Simulation summary

ScN (scandium nitride) [#187]
functional: MS2
theoretical band-gap energy: 0.17 eV
experiment: ScN (Fm-3m): band gap 0.9 eV

InSbSn [#216]
functional: HSE06
lowest optical-branch frequency at the BZ center (negative for an imaginary mode): 67.51 cm-1

CaAg2Se4 [I41/a]
functional: PBEsol
theoretical band-gap energy: 0.00 eV

Al4Rh2Ru [#65]
functional: PBEsol
volume: 14.6 Å³/atom

Au3Ba2Ga [#25]
functional: PBEsol
remark: without LO-TO splitting
maximum zone-center phonon frequency (no LO-TO splitting): 180 cm-1

rock-salt YN [Fm-3m], +1% biaxial strain in the (001) plane
functional: vdW-DF
volume: 15.4 Å³/atom
experiment: unstrained YN (Fm-3m): volume 14.65 Å³/atom (diffraction)

Sr2AlNbO6 [I4/m], -2.4% uniaxial strain along [110]
functional: r2SCAN
remark: doubtful
E_strain: 6.000 meV atom⁻¹
σ (uniaxial, tension positive): -7.028 GPa

AlCZr3 [#221]
functional: HISS
ν (Hill average): 0.237
longitudinal wave speed c_L in a polycrystal: 7.049 km/s
polycrystalline shear wave velocity: 4.140 km/s
θ_D^el: 519.8 K

AlGaPSb [#25]
functional: PBEsol
bulk modulus K: 66 GPa

Ag2BGaS4 [#82]
functional: LDA
volume: 17.8 Å³/atom

ordered Zr0.5Ti0.5Se2 [#10]
functional: vdW-DF3-opt2
volume: 23.2 Å³/atom
experiment: volume 23.13 Å³/atom (diffraction)

Bi2O2Te (bismuth oxytelluride) [#139], -0.8% biaxial strain in the (001) plane
functional: PBEsol
volume: 19.7 Å³/atom

F6PdSn [#148], -0.75% biaxial strain in the (0001) plane
functional: PBEsol
remark: doubtful: two programs disagree under PBEsol
volume: 15.8 Å³/atom

ZnSe [Fm-3m], +1% biaxial strain in the (001) plane
functional: HSE06
lowest optical-branch frequency at the BZ center (negative for an imaginary mode): -48.83 cm-1

AgGaO8Se2 [#12], -3% biaxial strain in the (001) plane
functional: r2SCAN+D3(BJ)-ATM
E_strain: 11.43 meV atom⁻¹
average in-plane stress (tensile positive): -4.817 GPa

GaRuV [#107]
functional: r2SCAN
volume: 13.5 Å³/atom

ordered PbS0.6Se0.4 [#166], -3% uniaxial strain along [0001]
functional: r2SCAN+rVV10
theoretical smallest direct gap: 0.491 eV

Be2BiPb2Sb3 [#5]
functional: SCAN
theoretical band-gap energy: 0.00 eV

Ti3TaIn2 [P4/mmm]
functional: PBEsol
bulk modulus K: 119 GPa

Mo2PtB2 [Immm]
functional: MACE-MPA-0 (machine-learned potential)
G_H: 107.3 GPa
isotropic Young's modulus in the Voigt–Reuss–Hill (VRH) scheme: 294.0 GPa
ν (Hill average): 0.370
longitudinal wave speed c_L in a polycrystal: 6.608 km/s
polycrystalline shear wave velocity: 3.005 km/s
θ_D^el: 447.9 K

IrRu2V3 [#12]
functional: PET-OMat-S (machine-learned potential)
remark: without LO-TO splitting
maximum zone-center phonon frequency (no LO-TO splitting): 236 cm-1

HfSeTe [#12], +0.75% biaxial strain in the (100) plane
functional: r2SCAN+D3(BJ)
maximum first-shell bond length around tellurium: 2.896 Å
strain perpendicular to the (100) plane: -0.350 %

In2TiZn [#123], on the lattice of ScZnIn2
functional: HISS
remark: doubtful
mean Fermi velocity ⟨v_F⟩: 7.276 10⁵ m/s

MoNbPdTa [#216]
functional: PBEsol
θ_D^el: 285.9 K